When CaHfMn₄Si₄ (#12) is calculated with DFT (PBE), the density of states within about 0.2 eV of the Fermi level is 0.510 states/eV per atom, the spin polarisation near the Fermi level is 12.64 % and the largest spin moment on one atom is 1.827 μB.
When HfPd₅ (#216) is calculated with revPBE, the density of states within about 0.2 eV of the Fermi level is 0.706 states/eV per atom.
We ran DFT (LDA) on CuSnO₃ (#148) and found that its density of states within about 0.2 eV of the Fermi level is 0.523 states/eV per atom, its spin polarisation near the Fermi level is -99.96 % and its largest spin moment on one atom is 0.604 μB.
Experimentally, PdTe2 (P-3m1) at ambient pressure has a plasma energy of 4.5 eV (in the basal plane, 10 K, infrared reflectivity). We ran DFT (PBE) on PdTe2 (P-3m1) (at 1.5 GPa) and found that its density of states within about 0.2 eV of the Fermi level is 0.493 states/eV per atom, its mean Fermi velocity is 6.539 10⁵ m/s, its Drude plasma energy (mean over directions) is 5.614 eV, its Drude plasma energy (in the basal plane) is 5.781 eV, its Drude plasma energy (along c) is 5.263 eV and its resistivity times mean free path, ρλ (mean over directions) is 12.96 10⁻¹⁶ Ω m².
We ran DFT (LDA) on a sheet of HfTiSSe3 (remark: doubtful) and found that its density of states within about 0.2 eV of the Fermi level is 0.139 states/eV per atom.
We ran LAK on ZrTi4N5 (R-3m) and found that its density of states within about 0.2 eV of the Fermi level is 0.420 states/eV per atom.
When InPN₂ (#156) (using the InBN₂ cell parameters) is calculated with rSCAN, the density of states within about 0.2 eV of the Fermi level is 0.374 states/eV per atom and the mean Fermi velocity is 3.438 10⁵ m/s.
When WTiO₄ (#65) (ε_[010] = +3%, uniaxial) is calculated with DFT (PBEsol), the density of states within about 0.2 eV of the Fermi level is 0.580 states/eV per atom, the energy relative to the unstrained cell is 11.69 meV/atom and the uniaxial stress, positive in tension is 11.75 GPa.
We ran optB88-vdW on Nb4CN3 (Imm2) (+3.6% uniaxial strain along [010]) and found that its density of states within about 0.2 eV of the Fermi level is 0.406 states/eV per atom.
When Ge₂SbGaTe₅ (#156) is calculated with r2SCAN+rVV10, the density of states within about 0.2 eV of the Fermi level is 0.250 states/eV per atom.
We ran rev-vdW-DF2 on HfSnTe3S (Pm) (+1.5% shear strain between [010] and [100]) (remark: doubtful) and found that its density of states within about 0.2 eV of the Fermi level is 0.222 states/eV per atom.
When WMo₂ (#69) is calculated with DFT (PBE), the density of states within about 0.2 eV of the Fermi level is 0.549 states/eV per atom, the mean Fermi velocity is 7.535 10⁵ m/s, the shear modulus (Hill average) is 127.2 GPa, the Young's modulus (Hill average) is 330.6 GPa, the Drude plasma energy (mean over directions) is 7.720 eV and the resistivity times mean free path, ρλ (mean over directions) is 7.219 10⁻¹⁶ Ω m².